DFT results

With PET-OMAD-S (machine-learned potential), we obtain for monoclinic HfTa2Nb2 [#12] (at the lattice parameters of TiTa2Nb2) (remark: without LO-TO splitting) a highest-frequency Γ mode without LO–TO splitting of 177 cm-1.
Calculations on scheelite ZrGeO4 (-1.5% (001) biaxial strain) with PET-MAD-S 1.6 (machine-learned potential) (remark: without LO-TO splitting) yield a highest-frequency Γ mode without LO–TO splitting of 811 cm-1. When unstrained ZrGeO4 (I41/a) is measured, the highest zone-centre phonon is 802 cm⁻¹ (powder, Raman spectroscopy).
Calculations on cubic LiHfRhSn [#216] with vdW-DF3-opt1 (remark: without LO-TO splitting) yield a highest-frequency Γ mode without LO–TO splitting of 390 cm-1.
With DFT-HSE06, we obtain for rhombohedral PdAu2Zn2 [#166] (at 4.5 GPa) (remark: without LO-TO splitting) a highest-frequency Γ mode without LO–TO splitting of 187 cm-1.